DFT results

compound & space group & case & functional & result & experiment \\
\hline
Sc2AlIn3N6 & P1 & +1.5% biaxial strain in the (010) plane & PBE & E$_{strain}$ 4.014 meV per atom; average in-plane stress (tensile positive) 3.063 GPa & - \\
MgCo$_6$Ge$_6$ & P6/mmm, hexagonal & (0001) plane strained biaxially by -1.5% & PBEsol & strain component in the direction normal to (0001) 0.738 % & - \\
Co3S4 & Fd-3m & +0.75% biaxial strain in the (001) plane & MACE-MPA-0 (machine-learned potential) & volume 14.4 A^3/atom & unstrained Co3S4 (Fd-3m): volume 14.84 Å³/atom (diffraction) \\
ZrNi3C4 & P63/m & - & PBE & computed k-mesh bandgap (can be wider than the actual bandgap, values under 0.1 eV given as 0) 0.00 eV & - \\
Sn4SSe3 & Pm & at 2 GPa & rev-vdW-DF2 & electron band mass 0.18 m_e & - \\
ZnIn$_2$GeO$_6$ & P$\bar{6}$m2, hexagonal & under 16 GPa & PBE & volume 11.3 A^3/atom & - \\
CdSnO$_2$Se & P4/mmm, tetragonal & - & PBE & D(E) averaged from about 0.2 eV below to about 0.2 eV above E$_F$ 0.205 states/eV per atom & - \\
TaNb$_4$N$_5$ & R$\bar{3}$m, rhombohedral & - & PET-OMAD-S (machine-learned potential) & Voigt–Reuss–Hill shear modulus 153.6 GPa; Young's modulus (Voigt–Reuss–Hill average) 400.1 GPa; C$_{11}$ 530.2 GPa; C$_{12}$ 215.3 GPa; C$_{13}$ 270.6 GPa; C$_{33}$ 459.6 GPa & - \\
SbCoS$_3$ & P4mm, tetragonal & - & PBEsol & volume 18.6 A^3/atom & - \\
Cs$_2$ZrI$_6$ (cesium zirconium iodide) & Fm$\bar{3}$m, cubic & (001) plane strained biaxially by -1.6% & LDA & volume 39.3 A^3/atom & - \\
Ni (nickel) & - & uniaxially strained by +1.6% along [001], zero transverse strain & LDA & computed energy gap 0.00 eV & unstrained Ni (Fm-3m): band gap 0 eV (a metal, no gap) \\
GePbCSn & P3m1, trigonal & (0001) plane strained biaxially by +1.5% & RPBE & volume 26.7 A^3/atom & - \\